Computed values

crystal	space group	system	method	remark	computed band gap [eV]	experiment
monoclinic W2As2IBr	Pm, No. 6	-	rev-vdW-DF2	-	0.00	-
rhombohedral Cd2TiSnO6	R3, No. 146	-	HSE06 hybrid DFT	-	3.75	-
rhombohedral boron subarsenide	R-3m, No. 166	-	HSE06@PBE	-	3.42	band gap 3.47 eV
Si3Ge5	P-43m	-	GW (G0W0 from PBE)	-	0.94	-
monoclinic zirconium(IV) oxide	-	(0 1 0)-oriented surface, d_slab = 7.8 Å	PBE0@PBE	-	4.19	bulk ZrO2 (P21/c): band gap 5.5 eV
tetragonal Ca3BN3	P4/mmm, No. 123	(1 1 0)-oriented surface, d_slab = 10.1 Å	DFT-LDA	-	0.72	-
rhombohedral BAlAsBi	R3m, No. 160	(11-20)-oriented surface, d_slab = 5.9 Å	HSE06@PBE	doubtful: the step to a band edge, which was taken from another method's bands, may not hold here	0.28	-
monoclinic Al2InGa3P6	Cm, No. 8	-	HSE06@PBE	-	2.22	-